Simulation summary

Crystal; Symmetry; System; measured; Functional; Remark; Result
tetragonal CaFeCoC2; I-4m2, No. 119; -; -; r2SCAN+rVV10; -; near-Fermi-level density of states (DOS, window half-width ≈ 0.2 eV) 0.391 states/eV per atom
orthorhombic Ti3VN4; Cmmm, No. 65; -0.75% biaxial strain parallel to (001); -; PET-OMAD-S (machine-learned potential); -; mean atomic volume 9 Å3/atom
C4H16B5NO11; P1; -1.5% biaxial strain in the (001) plane; -; r2SCAN+rVV10; -; electron band mass 0.71 mₑ
monoclinic Zr6CN5; C2/m, No. 12; uniaxial [010] strain of +1%; -; DFT-r2SCAN; -; "lattice parameter along the a axis 5.633 angstrom; b lattice parameter 9.877 angstrom; lattice constant c 5.638 angstrom; crystal density 7.076 g/cc; average nearest-neighbor distance ⟨d_NN⟩ 2.290 angstrom; shortest Zr–neighbor distance in the first coordination shell 2.270 angstrom"
CoNi2; C2/m; -; -; DFT-PBEsol; -; magnetic moment 1.0 μB per atom
ST12 Ge; -; +1% biaxial strain in (001), no Poisson relaxation; -; MACE-MPA-0 (machine-learned potential); -; "strain energy 2.328 meV per atom; average of the two in-plane principal stresses (tension taken as positive) 1.661 GPa"
hcp Fe; P63/mmc; +1% uniaxial strain along [1-100]; unstrained Fe (Im-3m): volume = 11.76 Å³/atom (298 K, diffraction); EAM (force field); -; mean atomic volume 12 Å3/atom
YbOCl; R-3m; -3% uniaxial strain along [11-20]; -; r2SCAN+D3(BJ); -; mean atomic volume 18 Å3/atom
Fe2CoGe; F-43m; -2% biaxial strain in the (110) plane; -; MACE-MPA-0 (machine-learned potential); -; "strain energy 11.94 meV per atom; average of the two in-plane principal stresses (tension taken as positive) -8.421 GPa"
monoclinic Cd5HgS3Te3; Cm, No. 8; -1.6% biaxial strain parallel to (001); -; Stillinger-Weber (force field); -; "strain energy 4.022 meV per atom; average of the two in-plane principal stresses (tension taken as positive) -1.415 GPa"
triclinic BiSbCrO5; P-1, No. 2; -; -; PBE+U; -; "lattice parameter along the a axis 5.297 angstrom; b lattice parameter 6.689 angstrom; lattice constant c 7.665 angstrom"
tetragonal Sr2PdH4; I4/mmm, No. 139; -; -; PBEsol0; -; calculated electronic band gap 2.0 eV
tetragonal VAu; P4/mmm, No. 123; -; -; DFT-PBEsol; -; mean atomic volume 15 Å3/atom
monoclinic W5Al; C2/m, No. 12; -; -; WC; -; calculated electronic band gap 0.0 eV
trigonal HfZr2SiC4; P3m1, No. 156; -; -; TASK; doubtful; harmonic mean of the directional hole effective masses 1.145 mₑ
triclinic Cu2Ga4S6IBr; P1, No. 1; under 6 GPa; -; MN15; -; calculated minimum direct energy gap 4.296 eV
orthorhombic AgSnTlS3; Cmcm, No. 63; -0.8% biaxial strain parallel to (001); -; DFT-r2SCAN; -; "lattice parameter along the a axis 3.831 angstrom; b lattice parameter 14.02 angstrom; lattice constant c 10.62 angstrom; crystal density 6.141 g/cc; average nearest-neighbor distance ⟨d_NN⟩ 2.528 angstrom; shortest Sn–neighbor distance in the first coordination shell 2.603 angstrom"
tetragonal ZnHg4Se2Te3; I-4m2, No. 119; -; -; SG4; -; frequency of the lowest Γ-point optical mode (negative values denote imaginary frequencies) 14.95 cm^-1
Sb4SSeTe4; -; 2D form; -; DFT-PBEsol; -; calculated electronic band gap 0.8 eV
Cs2YScO4; P-3m1; -; -; DFT-r2SCAN; -; "single-crystal elastic constant C13 34.11 GPa; single-crystal elastic constant C33 174.0 GPa; single-crystal elastic constant C44 26.92 GPa; Poisson's ratio (Hill) 0.281; polycrystalline longitudinal sound velocity 5.321 km/s; transverse wave speed c_T in a polycrystalline solid 2.938 km/s"
orthorhombic Ge2SeTe; Pmn21, No. 31; -; -; rev-vdW-DF2; doubtful: the gap is so narrow that the bands may be inverted; electron band mass 0.27 mₑ
Zr8OsRu; P-1; -0.8% uniaxial strain along [001]; -; DFT-HSE06; -; calculated electronic band gap 0.0 eV
Ti2AlC MAX phase; P63/mmc; -1% uniaxial strain along [1-100]; -; DFT-PBEsol; -; mean atomic volume 14 Å3/atom
tetragonal Sr2ScNbO6; I4/m, No. 87; -; -; DFT-PBEsol; doubtful; electron band mass 0.76 mₑ
monoclinic CrRuFe2P4; Pm, No. 6; -; -; DFT-PBEsol; -; magnetic moment 0.2 μB per atom
trigonal ZrMoSi2C4; P3m1, No. 156; ordered P3m1 structure with 30% unlike-atom pairs; -; DFT-r2SCAN; -; energy difference ΔE with respect to the P3m1 arrangement having 40% dissimilar-atom pairs -46.95 meV per atom
HgBe4SSe4; R3m; -; -; DFT-PBEsol; -; electron band mass 0.23 mₑ
tetragonal Ta2B; I4/mcm, No. 140; -; -; DFT (LDA); -; near-Fermi-level density of states (DOS, window half-width ≈ 0.2 eV) 0.474 states/eV per atom
orthorhombic Ni2Ag6In; Immm, No. 71; -; -; MACE-MPA-0 (machine-learned potential); -; enthalpy of formation 0.1 eV per atom
trigonal Mg3Cu2Hg2P4; P-3m1, No. 164; -; -; DFT-HSE06; -; near-Fermi-level density of states (DOS, window half-width ≈ 0.4 eV) 0.115 states/eV per atom
cubic IrSbTe; P213, No. 198; +1% biaxial strain parallel to (111); -; TM; -; calculated electronic band gap 0.6 eV
rhombohedral TiAg2Al4; R-3m, No. 166; -; -; TM; doubtful: it includes the strain energy of another functional's geometry; enthalpy of formation -0.1 eV per atom